Computed values

crystal & space group & system & observed & theory & remark & result \\
\hline
SrTe & P6$_3$/mmc, No. 194 & (10-10) surface plane, thickness t = 11.9 Å & SrTe (Fm-3m): electron affinity 2.4 eV (temperature dependence of conductivity and thermionic emission) & r²SCAN & - & CBM depth below vacuum 3.11 eV \\
Y4RuIr & C2/c & Ta substituting for Y (12-fold site), 1 in 16 & - & r2SCAN+SOC & doubtful: it includes the strain energy of another functional's geometry & energy of substitution 1.16 eV \\
La2Hf2O5Se2 & I4/mmm & (101) surface, 4.0 Å film & - & r2SCAN+rVV10 & - & CBM depth below vacuum 2.30 eV \\
YI$_3$ & R-3, No. 148 & 2D slab, number of layers: 2 & - & r2SCAN+D3(BJ) & - & cleavage energy E$_{cl}$ 0.17 J/m2 \\
Zn$_6$MgO$_7$ & R3m, No. 160 & H$_{\mathrm{i}}^{0}$, pure-element reservoirs, 42-atom supercell & - & GGA-PBEsol & - & E$_{form}$ 1.17 eV \\
Pt$_7$Fe$_8$Sb & I4/mmm, No. 139 & intermediate pair & - & PBEsol+DMFT & - & largest persistent d-electron local moment in the paramagnet 2.661 Bohr magnetons; largest instantaneous d-shell moment m$_{inst}$ 2.857 Bohr magnetons \\
ZnAs$_2$ & Pna2$_1$, No. 33 & - & ZnAs2 (monoclinic, P21/c): hole mass 2.45 m_e & LDA & - & directionally averaged hole effective mass (harmonic mean) 0.427 m₀ \\
NaICl2 & P63/mmc & (10-10) surface, 7.6 Å film & - & HSE06 & - & calculated band gap 2.73 eV \\
Al$_2$Ga$_2$AgCu$_3$Te$_8$ & C2, No. 5 & - & - & PET-OMAD-S (machine-learned potential) & - & compression modulus 52 GPa \\
Ag$_3$Pd$_4$ & I4/mmm, No. 139 & - & - & SG4 & - & DOS near E$_F$ (about ±0.2 eV) 0.969 states/eV per atom \\
CoIr$_5$Mg$_2$B$_2$ & P4/mbm, No. 127 & H$_{\mathrm{i}}^{0}$, 40 atoms per supercell & - & optB88-vdW & - & DOS near E$_F$ (about ±0.4 eV) 0.546 states/eV per atom; spin polarisation of the electronic states near the Fermi level -30.31 %; total spin moment m$_s$ of the cell 9.353 Bohr magnetons; maximum spin magnetic moment on a single atom 1.752 Bohr magnetons \\
InIr & C2/m, No. 12 & (010) surface plane, thickness t = 8.9 Å & - & r²SCAN & - & vacuum work function 4.67 eV \\